At the r2SCAN level, AgCoSi2 (space group Pmn2_1) shows a volume of 15 Å³/atom.
According to LDA, CdHgSe2 (space group P-4m2) (remark: doubtful) has a shear modulus (Hill average) of 14.14 GPa, a Young's modulus (Hill average) of 39.21 GPa, an elastic constant C11 of 81.94 GPa, an elastic constant C12 of 39.14 GPa, an elastic constant C13 of 52.31 GPa and an elastic constant C33 of 68.03 GPa.
At the PBEsol level, TiHf2SiO8 (space group Cmm2) shows a volume of 11 Å³/atom.
According to BLYP, InZn (space group Pmma) (on the lattice of MgZn) (remark: without LO-TO splitting) has a highest zone-center phonon of 223 cm-1.
At the PBE level, W4SSe7 (space group P3m1) (-2.4% biaxial strain in the (0001) plane) shows an electron effective mass of 0.43 m_e.
At the PBE level, Al3Co (space group P-6m2) shows a magnetic moment of 0.1 μB/atom.
According to PBE, HfSi (space group Cmmm) has a lowest optical phonon at the zone centre (negative if imaginary) of 85.70 cm⁻¹.
According to PBEsol, Zr2CN (space group P4/mmm) has a lattice constant a of 3.263 Å, a lattice constant c of 4.611 Å, a density of 7.050 g/cm³ and a mean distance to the nearest neighbour of 2.306 Å.
According to PBEsol, ZrPbO2Se (space group P4/mmm) (at 12 GPa) has a change in volume of -8.889 %.
At the PBEsol level, Ta3NbC4 (space group C2/m) (-0.5% uniaxial strain along [001]) shows a density of states within about 0.2 eV of the Fermi level of 0.332 states/eV per atom.
At the PBEsol level, SnNa2O3 (space group Cmcm) (remark: without LO-TO splitting) shows a highest zone-center phonon of 675 cm-1.
Measurements on MnPdGe (P-62m) find a saturation moment per atom of 1.167 μB (powder, 6 K, saturation magnetization). At the r2SCAN level, MnPdGe (space group P-62m) (spins ferromagnetic) shows a magnetic moment of 1.2 μB/atom.
According to r2SCAN, Al2GaSc3N6 (space group Cm) has an electron effective mass of 0.29 m_e.
Experimentally, CdTe (F-43m) has a hole mass of 0.72 mₑ (of the heavy hole). At the GLLB-SC level, CdTe shows a hole mass (harmonic mean over directions) of 0.192 m_e.
At the PBEsol level, Sc2O2Se (space group I4/mmm) shows a hole mass (harmonic mean over directions) of 0.470 m_e.
According to PBE, AuLi (space group Pm-3m) (on the lattice of LiHg) (remark: doubtful) has a mean Fermi velocity of 10.86 10⁵ m/s.
According to PBE+D3(BJ), SnCdCu2O4 (space group P-3m1) (at 3 GPa) has a computed band gap of 0.0 eV.
In the lab, Bi2O2Se (I4/mmm) shows an electron mass of 0.37 m_e (along c). According to PBE, Bi2O2Se (space group I4/mmm) has an electron effective mass of 0.16 m_e.
According to rVV10, GeBi2Ga2Se7 (space group P-3m1) has a volume of 26 Å³/atom.
At the mBJ level, ZnMg2O3 (space group P-3m1) (+2% uniaxial strain along [0001]) shows an electron effective mass of 0.40 m_e.
At the PET-OMat-S (machine-learned potential) level, a two-dimensional crystal of SnZrSe4 (+1% uniaxial strain in its plane, at right angles to a shortest lattice vector) shows an energy relative to the unstrained cell of 0.588 meV/atom and a uniaxial stress, positive in tension of 0.443 N/m.
At the r2SCAN level, NaK5Te3 (space group P-62m) (remark: doubtful) shows a hole mass (harmonic mean over directions) of 1.137 m_e.
At the MACE-MPA-0 (machine-learned potential) level, ZrHfO4 (space group Cmmm) shows a volume of 13 Å³/atom.
At the SevenNet-0 (machine-learned potential) level, BiAuAgK4Sb (space group Cm) shows a shear modulus (Hill average) of 6.15 GPa and a Young's modulus (Hill average) of 16.05 GPa.